Simulation summary

Cd2Sn2As3P (C2) was studied in r2SCAN+rVV10, where its calculated band gap equals 0.2 eV. Within r2SCAN with spin-orbit coupling, hexagonal AlC2Ta3 (No. 194) is found to have a signed inversion gap at the r2SCAN level (positive if normal, negative if inverted) of -3.45 eV. Within r²SCAN, a monoclinic N4YZr4(201) slab (No. 12) is found to have a surface energy σ of 1.6 J m⁻². Within HSE, trigonal S (No. 154) is found to have a calculated band gap of 2.9 eV. When S (orthorhombic, Fddd) is measured, the band gap is 2.6 eV. Within r²SCAN, an orthorhombic MoN2Zr(101) slab (No. 62) is found to have a workfunction of 3.5 eV. Within r2SCAN+U, Sr2CuO3 (Immm) is found to have a largest local moment of 0.53 μ_B, a μ_0M_s of 0.00 T and an energy of the lowest non-ferromagnetic order relative to the ferromagnetic state of -175 meV per magnetic atom. As measured, it has an ordered moment of 0.06 μB (for Cu, by neutron diffraction, on a single crystal). Within r²SCAN, monoclinic Ga4O8Sn (No. 12) is found to have a calculated band gap of 2.9 eV. Within diffusion Monte Carlo on cohesion (with LDA's fixed nodes, against r2SCAN+rVV10), cubic Mg3NP (No. 221) is found to have a diffusion Monte Carlo correction to the cohesive energy of -0.23 eV per atom.